Simulation summary

According to DFT-r2SCAN, NbSi (Cmcm) has a bulk elastic modulus of 196 GPa.
At the G0W0 from r²SCAN, with r²SCAN's spin-orbit correction level, YAlSe3 (Pm) (light: 520, lifetime: 1, gap: G0W0, bands: semilocal) shows a calculated band gap Eg in the photovoltaic cell of 3.06 eV.
At the DFT-r2SCAN level, Li6RhIn (R3m) (no spin) shows a calculated band-gap energy of 0.00 eV.
At the DFT-r2SCAN level, Cu2SnS3 (Cc) shows a calculated band-gap energy of 0.00 eV.
According to r²SCAN+rVV10, Na2MgH4 (I4/mmm) has a bulk elastic modulus of 33 GPa.
According to diffusion Monte Carlo on cohesion (with LDA's fixed nodes), SiSeS (P21/c) has a DMC cohesive energy of 4.037 eV/atom.
At the r²SCAN+U level, CaCuF4 (I4/mcm) shows a magnetic moment per atom of 0.00 Bohr magnetons per atom.
At the DFT-r2SCAN level, Ca2Nb2O7 (Cmcm) shows a ΔHf of -3.15 eV/atom. Experiment gives Ca2Nb2O7 (P21) a formation enthalpy of -3346 kJ/mol (298.15 K).
At the r²SCAN+rVV10 level, BaTi(PO4)2 (C2/m) shows a bulk elastic modulus of 71 GPa.
At the r²SCAN+rVV10 level, CaCdTe2 (I-42d) shows a bulk elastic modulus of 33 GPa.
According to Slack's formula on r²SCAN's elastic constants, La3GaO6 (Cmc21) has a Slack-model lattice thermal conductivity κL at 300 K of 2.5 W/m-K.
At the derived from r²SCAN and from AFQMC on cohesion (with the RPA's size correction) level, Ca2ZnN2 (I4/mmm) shows a volumetric cohesive energy from auxiliary-field quantum Monte Carlo of 0.2332 eV/Å³.
At the r²SCAN+U level, Mg5VO6 (P2/m) shows a crystal density of 3.94 g/cm3 and an energy above the lowest-energy combination of other phases of 4 meV per atom.
At the r²SCAN+DMFT at 600 K with a fixed double counting level, Mn2PdB (Cmcm) (double counting: fixed, bands: r2scan, kelvin: 600) shows a minimum of the magnetic-ion character at the VBM and at the CBM (DMFT, 0 if gapless or if the gap is set by a wide band) of 0.00 %.
At the DFT-r2SCAN level, a Mn23B6(1 0 0) slab (Fm-3m) shows a surface formation energy of 2.40 J m-2.
According to r²SCAN+rVV10, AsTeBr (C2/m) has a shear modulus of elasticity of 10 GPa and a Young's modulus E of 26 GPa.
According to AFQMC on cohesion (against r²SCAN), Te2O5 (P21) has a ΔE_coh (AFQMC − DFT) of -0.08 eV/atom.
According to DFT-r2SCAN, YTaC2 (R-3m) has a shear modulus of elasticity of 165 GPa and a Young's modulus E of 397 GPa.
According to DFT-r2SCAN, a Zr2ReIn(1 1 1) slab (Fm-3m) has a surface formation energy of 1.70 J m-2.
At the r²SCAN+rVV10 level, (BrOF2)(AsF6) (Pna21) shows a bulk elastic modulus of 16 GPa.
At the r²SCAN+rVV10 level, In2GeTe (I-42d) shows a magnetic moment per atom of 0.00 Bohr magnetons per atom.
According to DFT-r2SCAN, RbAlO2 (Fd-3m) has a ΔHf of -2.77 eV/atom.
At the DFT-HSE06 level, ordered Mg0.8Hg0.2S (R3m) shows a calculated smallest direct gap of 2.28 eV and a calculated E_gap with SO coupling of 2.27 eV.
According to DFT-r2SCAN, the (170) surface of MnFeB3 (Cmcm) has a WF of 4.81 eV.
According to DFT-r2SCAN, a MnFe2Co3(1 0 1) slab (P4/mmm) has a WF of 3.97 eV.
According to DFT-r2SCAN, Cs2Pd3 (C2/m) (remark: the magnetic order is undecided) has a maximum local magnetic moment of 0.01 Bohr magnetons, a net magnetization of 0.01 T and a Fermi-level spin polarization magnitude of 7 %.
At the r²SCAN+DMFT at 600 K with a fixed double counting level, Sc4FeAl3 (P4/mmm) (double counting: fixed, bands: r2scan, kelvin: 600) shows a minimum of the magnetic-ion character at the VBM and at the CBM (DMFT, 0 if gapless or if the gap is set by a wide band) of 0.00 % and a mean long-time local moment on iron in dynamical mean-field theory of 0.35 Bohr magnetons.
According to DFT-r2SCAN, a CrIn4(1 1 0) slab (Im-3m) has a surface formation energy of 0.80 J m-2.
According to r²SCAN+U+rVV10, Gd3CuO6 (P-1) has a crystal density of 7.94 g/cm3 and an energy above the lowest-energy combination of other phases of 22 meV per atom.
According to DFT-r2SCAN, ScTi3N4 (Cmmm) has a crystal density of 5.11 g/cm3, an energy above the lowest-energy combination of other phases of 11 meV per atom and an electronic DOS g(EF) of 0.38 per eV per atom.
According to DFT-HSE06, fresnoite-type Cs2V3O8 has a calculated band-gap energy of 2.99 eV.
At the DFT-r2SCAN level, a L12 FePd3(2 2 1) slab (Pm-3m) shows a WF of 4.65 eV.